When Co3PtNi2 (P3m1) is calculated with PET-OMat-S (machine-learned potential), the K_0 is 192 GPa.

We ran DFT-HSE06 on monoclinic ordered Cu₂Sn₀.₅Si₀.₅S₃ (Cm) and found that its enthalpy of formation is -0.50 eV/atom.

When orthorhombic Au1 Ti5 (Cmmm) is calculated with PET-MAD-S 1.6 (machine-learned potential) (remark: without LO-TO splitting), the top zone-centre optical mode is 243 1/cm.

We ran DFT-HSE06 on cubic Mo1 Ru1 V2 (Fm3̄m) and found that its DOS within ~0.2 eV of E_F is 0.216 states/eV per atom.

When monoclinic Pd3 S3 Se2 W1 (Cm) is calculated with DFT-PBEsol, the lowest q = 0 optical phonon frequency ν_opt (minus sign if imaginary) is 47.30 1/cm.

We ran DFT-PBEsol on Sr2ZnO2I2 (C2/m) and found that its θ_D^el is 209.5 K.

When monoclinic Co2 Fe3 (C2/m) (under biaxial strain of +2.4% in the (001) plane, other dimensions fixed) is calculated with PET-OMat-S (machine-learned potential), the lowest q = 0 optical phonon frequency ν_opt (minus sign if imaginary) is 142.1 1/cm.

When trigonal ordered KGaS₁.₅Te₀.₅ (P3m1) (1 GPa) is calculated with optB88-vdW, the mean atomic volume is 29.6 A^3/atom.

We ran DFT-PBEsol on tetragonal Ni1 Pt1 Ru2 (P4/mmm) and found that its mean atomic volume is 13.1 A^3/atom.

We ran DFT-r2SCAN on trigonal Be1 Hg1 S3 Zn1 (P3m1) and found that its mean atomic volume is 19.7 A^3/atom.

When tetragonal Cr1 Pt4 (I4/m) is calculated with SevenNet-l3i5 (machine-learned potential) (remark: not the ground state), the K_0 is 208 GPa.

When tetragonal Ga1 Ir1 La2 Sb1 (P4/mmm) is calculated with DFT-PBEsol, the K_0 is 73 GPa.

When monoclinic Li5 O5 Ta1 (C2/m) is calculated with PET-OMAD-S+D3(BJ) (machine-learned potential), the mean atomic volume is 9.3 A^3/atom.

We ran DFT-PBEsol on rhombohedral Al2 B2 P3 Sb1 (R3m) and found that its S-wave velocity of the polycrystalline material is 4.191 km/s and its θ_D^el is 532.7 K.

We ran PET-OMAD-S (machine-learned potential) on rhombohedral B1 Br1 Ca2 N2 (R3̄m) and found that its mean atomic volume is 18.1 A^3/atom.

When Sn7C (Pmm2) is calculated with DFT (LDA), the enthalpy of formation is 0.40 eV/atom.

We ran DFT-PBEsol on Ti3TaGe2 (P-3m1) and found that its elastic modulus C33 is 274.9 GPa, its elastic modulus C44 is 63.61 GPa, its unscreened plasma energy averaged over polarisation directions is 3.156 eV, its Drude plasma frequency for light polarized in the basal plane is 2.500 eV, its Drude ħω_p (c-axis component) is 4.169 eV and its ρ_0λ averaged over transport directions is 16.83 10⁻¹⁶ Ω m².

When trigonal Al1 Mo2 (P3̄m1) is calculated with DFT (LDA) (remark: without LO-TO splitting), the top zone-centre optical mode is 310 1/cm.

We ran MACE-MPA-0 (machine-learned potential) on tetragonal Ba1 Ga3 Rh1 (I4mm) and found that its K_0 is 46 GPa.

We ran DFT-PBEsol on hexagonal Br1 F2 Rb1 (P6₃/mmc) ((0001)-plane biaxial strain: -1%) and found that its mean atomic volume is 26.6 A^3/atom.

When tetragonal Be1 P2 Si1 (I4̄2d) is calculated with GW (G0W0@r2SCAN), the calculated E_g is 1.94 eV.

When tetragonal Mn1 Ni4 (I4/m) is calculated with DFT-r2SCAN, the enthalpy of formation is -0.11 eV/atom.

We ran DFT-r2SCAN on chalcopyrite CuAlS₂ ((110)-plane biaxial strain: +3%) and found that its mean atomic volume is 19.1 A^3/atom. As measured, unstrained CuAlS2 (I-42d) has a volume of 18.38 Å³/atom (diffraction).

When tetragonal Ba1 Cu1 Sn3 (I4mm) is calculated with BEEF-vdW, the mean atomic volume is 28.3 A^3/atom.